PBEsol run on PdPt3Ge2Si2 (space group Pm), neutral Ge_Pd defect, supercell of 32 atoms finished: mean radial displacement of the defect's first coordination shell (positive outward) = 0.044 Å, maximum change in position of a host atom = 0.165 Å
TPSS run on ordered Ga0.5Al0.5N, (100) thin film, film thickness ca. 10 Å, Miller–Bravais indices {11-20} in the hexagonal parent, Sb substitution at the outermost Al positions finished: valence band maximum below the vacuum level = 5.14 eV
PBEsol run on SnTaBa2O6 (space group P4/mmm), H_O defect (next to 2 Ta), 16.7% H substitution finished: cell parameter a = 4.197 Å, c-axis length = 8.319 Å, ⟨dNN⟩ (dopant site, 2-fold coordination) = 2.124 Å, ΔV/V (per-atom volumes) = 1.411 %
PET-MAD-S 1.6 (machine-learned potential) run on InCuSe2 (space group Pmn21) finished: Hill shear modulus = 19.43 GPa, E_Hill = 52.22 GPa, Poisson's ratio (Voigt–Reuss–Hill average) = 0.344, vL (polycrystal) = 3.795 km s⁻¹, shear sound speed (polycrystalline) = 1.852 km s⁻¹, θD from elastic constants = 212.8 K; vs expt.: InCuSe2 (I-42d): shear modulus 21.81 GPa (polycrystal, 295 K, from pulse-echo speeds of sound), Poisson's ratio 0.35 (polycrystal, 295 K, from pulse-echo speeds of sound); InCuSe2 (chalcopyrite, I-42d): Young's modulus 68.8 GPa (ultrasound), Debye temperature 218 K; InCuSe2 (diamond-like, I-42d): longitudinal speed of sound 3.77 km/s (literature experiment), transverse speed of sound 2.1 km/s (literature experiment)
PBEsol run on Cd2Zn3SeTe4 (space group Cm), neutral Zn-on-Cd antisite (next to 3 Se and 1 Te), 30-atom cell finished: calculated maximum bandgap in the neighbourhood of the Fermi energy = 0.431 eV, calculated HOMO-LUMO energy gap ΔEHL = 0.431 eV
MACE-MPA-0 (machine-learned potential) run on chalcopyrite GaAgSe2 finished: maximum phonon frequency at Γ (simulation cell) = 215.1 cm⁻¹
PBEsol run on Al2Ga3P3As2 (space group Imm2) finished: heat of formation = -0.41 eV per atom
optB88-vdW run on MoNbS2Se2 (space group P-6m2), Sb_Mo defect, 1 in every 4 substituted (remark: doubtful: it includes the strain energy of another functional's geometry) finished: substitution energy = 4.48 eV
PBE+D3 run on ordered Ga0.5Al0.5Te (space group P3m1), isolated sheet, 1 layer thick (remark: doubtful: it includes the strain energy of another functional's geometry) finished: heat of formation = -0.31 eV per atom
PBE+D3(BJ) run on Zr2SSe2Te (space group Pm), isolated sheet, thickness of 2 layers (remark: doubtful) finished: N(E) within ~0.2 eV of EF = 0.131 states/eV per atom
PBE run on Al4TaTi (space group P2/m) (remark: doubtful: it includes the strain energy of another functional's geometry) finished: heat of formation = -0.32 eV per atom
LDA run on In3PSb2 (space group Imm2), (010) surface, 20.1 Å film finished: valence band maximum below the vacuum level = 4.67 eV
PBE run on NiPtSi2, (010) thin film, approximately 12 Å thick, indexed in the ordered unit cell, with Co on the outermost Pt sites finished: N(E) within ~0.2 eV of EF = 0.468 states/eV per atom
LDA run on Sb2SeTe2, Bi_Se defect in a sheet, +1.2% in-plane biaxial strain, 1 in 7 substituted (remark: doubtful) finished: net magnetic moment of the simulation cell (spin only) = 0.014 Bohr magnetons, maximum spin magnetic moment on a single atom = 0.001 Bohr magnetons
PBE run on GaIn5P6 (space group P31m) finished: calculated direct band gap = 0.587 eV
PBEsol+D3(BJ) run on Ba3Si4 (space group P42/mnm), Cs_Ba defect (site 2 of 3), 1 in every 12 substituted (remark: doubtful: it includes the strain energy of another functional's geometry) finished: substitution energy = 1.97 eV
PBE run on ordered Ge0.5Si2.5N4 (space group I-4), neutral Ge_Si defect (site 1 of 2), 28-site supercell, all Δμ = 0 relative to the elemental phases finished: formation energy E_f = 2.26 eV
SevenNet-l3i5 (machine-learned potential) run on Ga2Al2GeO8 (space group C2/m) finished: bulk modulus B = 158 GPa
PBE run on Al4Cu15 (space group P4/mmm), Li_Cu defect (site 5 of 6), 3.33% Li substitution finished: N(E) within ~0.4 eV of EF = 0.314 states/eV per atom
MACE-MPA-0 (machine-learned potential) run on Bi4AgCoHf12 (space group P-62m) finished: θD from elastic constants = 223.1 K
PBEsol run on Co2Ru (space group P-3m1) (remark: not the ground state) finished: net magnetic moment μ = 0.87 μ_B/atom
PBE run on Ba2KAsBr2 (space group Amm2) finished: maximum phonon frequency at Γ (simulation cell) = 162.5 cm⁻¹
PBEsol run on Nb finished: cell volume per atom = 17.5 Å³/atom; vs expt.: volume 17.98 Å³/atom (diffraction)
PBE run on AuNiMn2(110) slab (space group P4/mmm), 8.3 Å thick finished: average nearest-neighbour interatomic distance = 2.550 Å, film thickness t from the outermost nuclear positions = 6.272 Å, shortest interatomic contact = 2.390 Å